Simulation summary

Calculations on phosphorus on a lattice site (site 6 of 9) in Si (space group P2$_1$/m, no. 11) (substituted fraction x = 1/36) with AM05 (remark: doubtful: it includes the strain energy of another functional's geometry) yield a substitutional energy of 0.15 eV. Calculations on LaPdSi (space group I4$_1$md, no. 109) with PET-OMAD-S (machine-learned potential) yield a volume per atom of 21.6 Å³ per atom. With PBEsol, we obtain for a neutral scandium vacancy defect in ScCu$_6$O$_8$ (space group Fm$\bar{3}$m, no. 225) (60-site supercell) a DOS within ~0.4 eV of E$_F$ of 0.500 states/eV per atom. With PBEsol, we obtain for BaCa2Zn2Ga2 (space group R-3m) an enthalpy of formation of -0.35 eV per atom. Calculations on cadmium at the gallium position in AgGaSe$_2$ (space group P$\bar{4}$m2, no. 115) (substituted fraction x = 1/8) with HSE06 yield a calculated widest gap in the density of states around E$_F$ of 0.947 eV and a calculated electronic gap between occupied and empty levels of 0.000 eV. Experiment gives undoped AgGaSe2 (I-42d) a band gap of 1.7 eV (optical absorption edge). With PET-OMAD-S (machine-learned potential), we obtain for ordered InP$_{0.5}$As$_{0.5}$ (space group Pca2$_1$, no. 29) a volume per atom of 24.3 Å³ per atom. With r2SCAN+D3(BJ), we obtain for a 2D form of Fe$_3$GeTe$_2$ (space group P6$_3$/mmc, no. 194) (1-layer slab) a magnetic moment of 1.18 μB/atom. With LDA, we obtain for a neutral hydrogen interstitial defect in In$_3$Al$_4$As$_7$ (space group Cm, no. 8) (pure-element reservoirs, 42-atom supercell) (remark: doubtful: it includes the strain energy of another functional's geometry) an energy of formation of 1.28 eV. With HSE03, we obtain for Cd substituting for Mg in YbMgSi (space group Pnma) (1 in 8) a DOS within ~0.4 eV of E$_F$ of 0.173 states/eV per atom. With HSE06, we obtain for NiCuIn$_3$ (space group P3m1, no. 156) a DOS within ~0.4 eV of E$_F$ of 0.200 states/eV per atom. Calculations on carbon at the nitrogen position (next to 2 Ti and 4 Zr) in HfZr$_4$TiN$_6$ (space group Pm, no. 6) (substituted fraction x = 1/12) with HSE06 yield a DOS within ~0.4 eV of E$_F$ of 0.277 states/eV per atom. Calculations on Zn substituting for Cd (site 1 of 8) in Cd4S3Se (space group R3m) (1 in 24) with r2SCAN+SOC (remark: doubtful: it includes the strain energy of another functional's geometry) yield a substitutional energy of -0.16 eV. Calculations on a neutral aluminum-on-nickel antisite defect in NiAl$_{12}$ (space group Im$\bar{3}$, no. 204) (Ni-rich limit, 52-atom supercell) with PBEsol yield an energy of formation of 1.60 eV. With r2SCAN, we obtain for a neutral boron vacancy defect (10-fold site) in Co$_4$B$_3$ (space group C2/c, no. 15) (B-rich limit, 42-atom supercell) an energy of formation of 1.01 eV. Calculations on YAlCO (space group P6$_3$mc, no. 186) with MACE-MPA-0 (machine-learned potential) yield a volume per atom of 13.6 Å³ per atom. Calculations on the ordered Cs$_{0.4}$Li$_{0.6}$I(010) surface (space group C2/m, no. 12) (9.3 Å thick film) with LDA yield an EA of 1.79 eV. Calculations on antimony at the tellurium position in ZrTe$_2$ (space group C2/m, no. 12) (substituted fraction x = 1/24) with r2SCAN+D3(BJ) yield a DOS within ~0.4 eV of E$_F$ of 0.244 states/eV per atom. Calculations on the (010) surface of TiTaPtAl3 (space group Amm2) (11.6 Å film) with r2SCAN yield a work function Φ of 4.24 eV. With vdW-DF-cx, we obtain for VSn$_2$TaTe$_5$Se$_3$ (space group Pm, no. 6) (remark: doubtful: it includes the strain energy of another functional's geometry) an enthalpy of formation of -0.31 eV per atom. With r2SCAN, we obtain for TaSb (space group P213) an incompressibility of 155 GPa. Calculations on the Nb$_5$Bi(100) surface (space group Cmmm, no. 65) (4.6 Å thick film) with r2SCAN yield an average nearest-neighbor distance ⟨d$_{NN}$⟩ of 2.745 Å, a z$_{max}$ − z$_{min}$ of the slab's atomic positions of 3.292 Å and a minimum interatomic distance of 2.667 Å. With HSE06, we obtain for indium at the germanium position in TaNbGe (space group Pnma, no. 62) (substituted fraction x = 1/8) (remark: doubtful: it includes the strain energy of another functional's geometry) a substitutional energy of 2.18 eV. Calculations on the MoCoNi$_2$(001) surface (space group Cmcm, no. 63) (4.1 Å thick film) with PBEsol+DMFT yield a largest persistent d-electron local moment in the paramagnet of 0.215 μB, a largest instantaneous d-shell magnetic moment of 1.829 μB and a QP mass enhancement of 1.385. Calculations on the (010) surface of BaCuSbSe3 (space group P21/m) (4.1 Å film) with HISS yield an ionization potential of 5.06 eV.